Simulation summary

formula  symmetry  case  functional  result  experiment
cubic Laves phase Cr₂Hf  -  -  r2SCAN  E_f 0.09 eV atom⁻¹  -
orthorhombic BaMgF₄ (barium magnesium fluoride)  Cmc2₁, No. 36  -  AFQMC on cohesion (with the RPA's size correction)  AFQMC cohesive energy 5.17 eV atom⁻¹; correlation fraction of the cohesive energy (E_coh^corr/E_coh) 23.7 %  -
orthorhombic BaSi₆ON₈  Imm2, No. 44  -  r2SCAN  E_f -1.54 eV atom⁻¹  -
CoCrO4  Cmcm  (111) surface  r2SCAN  specific surface energy 0.61 J/m²  -
mullite-type Mn₂BiO₅  -  -  HSE06  cell volume per atom 11.6 Å³ per atom  volume 11.59 Å³/atom (diffraction)
orthorhombic SrLu₂O₄ (strontium lutetium oxide)  Pnma, No. 62  (001) surface plane  r2SCAN  ionisation energy 5.05 eV  -
monoclinic P₄S₉ (tetraphosphorus nonasulfide)  P2₁/c, No. 14  -  diffusion Monte Carlo on cohesion (with LDA's fixed nodes)  diffusion Monte Carlo cohesive energy 3.26 eV atom⁻¹  -
NaLaTiO4  P4/nmm  -  r2SCAN  bulk modulus 123 GPa  -
NiAs-type scandium monotelluride  P6₃/mmc, No. 194  -  r2SCAN+D4  shear modulus G 39 GPa; Young's modulus of elasticity 98 GPa  -
orthorhombic MoTiB  Cmcm, No. 63  -  the RPA on the rivals' mixture (on r2SCAN's orbitals)  energy above the mixture of competing phases (RPA) -5 meV per atom  -
C15 Co₂Hf  Fd-3m, No. 227  (111) surface plane  r2SCAN  specific surface energy 2.70 J/m²  -
L12 Fe₃Ge  -  (111) surface plane  r2SCAN  specific surface energy 1.79 J/m²  -
orthorhombic GaZn₃Sr₄H₄  Pmm2, No. 25  -  r2SCAN  magnetic moment per atom 0.00 Bohr magnetons per atom  -
Sr-åkermanite (strontium magnesium disilicate)  P-42₁m, No. 113  -  r2SCAN  cell volume per atom 13.8 Å³ per atom  volume 13.81 Å³/atom (293 K, diffraction)
LuBi(BO3)2  R-3  -  derived from DFT (r2SCAN)  band gap of the r2SCAN starting point for G0W0 4.39 eV  -
ZnFeRhO4  Imma  -  r2SCAN+U  theoretical density 6.29 g cm⁻³; signed distance to the hull of all other phases (positive above) -3 meV per atom  -
orthorhombic VAgRb₂S₄  Fddd, No. 70  -  G0W0 from HSE06  minimum direct G0W0 band gap (HSE06 starting point) 3.07 eV; E_g^dir − E_g (HSE06+G0W0) 0.14 eV  -
hexagonal AlTi₈C₄  P6₃/mmc, No. 194  -  r2SCAN  bulk modulus 144 GPa  -
BaMo3O10  P21/c  -  HSE06  calculated band-gap energy 3.77 eV  -
tetragonal Al₅Ir₄Fe  P4/mmm, No. 123  -  r2SCAN  cell volume per atom 13.0 Å³ per atom  -
orthorhombic RuGd₃O₇  Cmc2₁, No. 36  -  r2SCAN  theoretical density 7.84 g cm⁻³; signed distance to the hull of all other phases (positive above) -9 meV per atom; cohesive energy (E_coh) 6.44 eV atom⁻¹  -
orthorhombic CoZrP  Pnma, No. 62  -  r2SCAN  E_f -1.14 eV atom⁻¹  -
Ni  Fm-3m  -  r2SCAN  bulk modulus 220 GPa  bulk modulus 188 GPa (fcc, 0 K)
rhombohedral V₂Ta₂BaO₁₁  R-3m, No. 166  -  r2SCAN+U  cell volume per atom 15.7 Å³ per atom  -
orthorhombic RuY₃O₇  Amm2, No. 38  -  HSE06  calculated smallest valence-to-conduction band separation at the same k-point 2.50 eV  -
hexagonal Ni₃MgSi₂  P6₃/mmc, No. 194  -  r2SCAN  calculated band-gap energy 0.00 eV  -
tetragonal Ga₂Ru  P4/mmm, No. 123  -  r2SCAN  cell volume per atom 16.7 Å³ per atom  -
LiNbO2  P63/mmc  -  HSE06  calculated smallest valence-to-conduction band separation at the same k-point 2.41 eV; calculated band gap in the presence of spin-orbit coupling 2.34 eV  -
monoclinic PON₉  P2₁/c, No. 14  (010) surface plane  r2SCAN+rVV10  specific surface energy 0.17 J/m²  -
GdPdZn  Pnma  (210) surface  r2SCAN  specific surface energy 1.09 J/m²  -
hexagonal SnTi₂  P6₃/mmc, No. 194  -  r2SCAN  cell volume per atom 18.2 Å³ per atom  volume 17.81 Å³/atom (diffraction)
orthorhombic Ni₂LiO₄  Imma, No. 74  -  r2SCAN+U  shear modulus G 67.9 GPa; Young's modulus of elasticity 177 GPa  -